DFT results

Calculations on Cu substituting for Zn in CdZnSSe (P3m1) (1 in 9) with HSE06 (remark: doubtful: the step to a band edge, which was taken from another method's bands, may not hold here) yield a theoretical widest gap near the Fermi level of 1.274 eV and a theoretical gap between filled and empty levels of 0.146 eV. Experiment gives Cd0.5Zn0.5S0.5Se0.5 (wurtzite, P63mc) a band gap of 2.43 eV (film, 300 K, optical transmission).
With mBJ, we obtain for a neutral V(Zn) center in MgZnO2 (P3m1, trigonal) (supercell of 36 atoms) a net spin moment of the cell of 2 μB and a largest spin moment on one atom of 0.477 μB.
With PBEsol, we obtain for Ba2CaPbNb4O12 (I4/mmm, tetragonal) a volume of 13.2 Å³ per atom.
Calculations on a 2D sheet of Ga2TeSe (R3m, rhombohedral) (3-layer slab) with PBE+rVV10L (remark: doubtful) yield an ionization energy of 4.48 eV.
With PET-OMat-S (machine-learned potential), we obtain for the (110) surface of Pt2Mo-type VNi2 (Immm) (4.1 Å film) a surface energy of 2.26 J/m².
Calculations on Ga4Al4N2As5P (Cm, monoclinic) with PBE yield a formation energy of -0.42 eV per atom.
Calculations on α-tin(II) sulfide (Pnma, orthorhombic) with MACE-MPA-0 (machine-learned potential) yield a volume of 26.1 Å³ per atom. Experiment gives it a volume of 24.54 Å³/atom (diffraction).
With PBE+D3(BJ), we obtain for Ga4TeSe2S (P3m1, trigonal) (remark: doubtful: the cell and its end members may not have kept one structure) an energy of mixing from Ga4TeSe3 and Ga4TeS3 in the P3m1 structure of 4.226 meV/atom.
Calculations on a F(O) center (site 4 of 5) in titanium orthosilicate (C2, monoclinic) (12.5% F substitution) with PBE yield a theoretical widest gap near the Fermi level of 3.885 eV and a theoretical gap between filled and empty levels of 0.019 eV.
Calculations on NiAgIn3 (P3m1) with PBE yield a density of states within about 0.2 eV of the Fermi level of 0.286 states/eV per atom.
With HSE06, we obtain for cadmium tetraphosphide(010) surface (P2_1/c, monoclinic) (7.7 Å thick film) (remark: doubtful: the cells may differ in a second way, such as a distortion that only some of them made, so their differences needn't come from the stated change) an electron affinity of 4.00 eV.
With optB86b-vdW, we obtain for a Ba(Sr) center in cubic STO (1 of 8 replaced) a theoretical widest gap near the Fermi level of 1.810 eV and a theoretical gap between filled and empty levels of 1.810 eV. As measured, undoped SrTiO3 (Pm-3m) has a band gap of 3.2 eV (powder, photoelectrochemical photocurrent spectrum).
Calculations on Si substituting for Ge in SnGe (C2/m) (under +4.5% of biaxial strain in the (010) plane, 16.7% Si) with PBE yield a density of states within about 0.4 eV of the Fermi level of 0.428 states/eV per atom.
With r2SCAN, we obtain for TaRu2Al(110) surface (P4/mmm, tetragonal) (4.4 Å thick film) a density of states within about 0.2 eV of the Fermi level of 0.873 states/eV per atom.
With PBE, we obtain for zirconium cobalt hydride (Cmcm, orthorhombic) a volume of 7.9 Å³ per atom.
Calculations on SbTaSe4 (Cm, monoclinic) with r2SCAN yield a density of states within about 0.2 eV of the Fermi level of 0.283 states/eV per atom.